Computed values

The (001) facet of monoclinic bismuth gallium oxide (Bi3GaO6) (space group P21/c) (16.2 Å thin film) was studied in LDA, where its calculated smallest direct gap equals 1.996 eV.
Within PBEsol, substitutional boron on the gallium site (next to 3 N) in monoclinic GaAlNAs (space group Cm) (1 of 9 replaced) is found to have a mean distance from the doped site to its 3 nearest neighbours of 1.507 Å and a change in volume per atom of 2.701 %.
tetragonal Y-Ru-Cu compound Y5RuCu4 (space group P4/mmm) was studied in PET-OMAD-S (machine-learned potential), where its shear modulus (Hill average) equals 36.23 GPa, its Young's modulus (Hill average) equals 94.13 GPa, its elastic constant C11 equals 131.2 GPa, its elastic constant C12 equals 51.89 GPa, its elastic constant C13 equals 54.55 GPa and its elastic constant C33 equals 118.9 GPa.
Within HSE06, the (100) surface of SrMgSn (space group Pnma) (16.2 Å film) (remark: doubtful: it includes the strain energy of another functional's geometry) is found to have a surface energy of 1.00 J/m².
The (001) facet of monoclinic AgGaOS (space group P21/c) (11.6 Å thin film) was studied in SevenNet-l3i5+D3(BJ) (machine-learned potential), where its surface energy equals 0.65 J/m².
When undoped Mg2SiO4 (forsterite, Pnma) is measured, the band gap is 8.7 eV (300 K, normal-incidence specular reflectance). Substitutional zirconium on the magnesium site in cubic Mg2SiO4 (space group Fd-3m) (1 of 8 replaced) was studied in DSH, where its calculated widest gap near the Fermi level equals 5.461 eV and its calculated gap between filled and empty levels equals 3.332 eV.
The (100) facet of orthorhombic calcium magnesium germanide (CaMgGe) (space group Pnma) (11.1 Å thin film) was studied in optB86b-vdW (remark: doubtful: the gap is so narrow that the bands may be crossed or inverted), where its calculated smallest direct gap equals 0.021 eV.
A neutral In interstitial in In2Ga2BAs5 (space group Cm) (50-atom cell, from the pure elements) was studied in PBEsol, where its defect formation energy equals 1.48 eV.
Substitutional tin on the arsenic site in triclinic In3AsS3 (space group P1) (1 of 4 replaced) was studied in PBEsol (remark: doubtful), where its net spin moment of the cell equals 0.159 μB and its largest spin moment on one atom equals 0.022 μB.
Measurements on Ti2O3 (R-3c) find a volume of 10.44 Å³/atom (diffraction). corundum-type Ti2O3 (space group R-3c) was studied in r2SCAN+D3(BJ), where its volume equals 10.2 Å³ per atom.
Within PBEsol, substitutional nickel on the rhodium site in half-Heusler ScRhTe (1 of 8 replaced) is found to have a substitution energy of 1.35 eV.
Within SevenNet-0 (machine-learned potential), the (101) facet of tetragonal Ca-Y-Rh compound CaY4Rh5 (space group P4/mmm) (10.0 Å thin film) is found to have a surface energy of 1.49 J/m².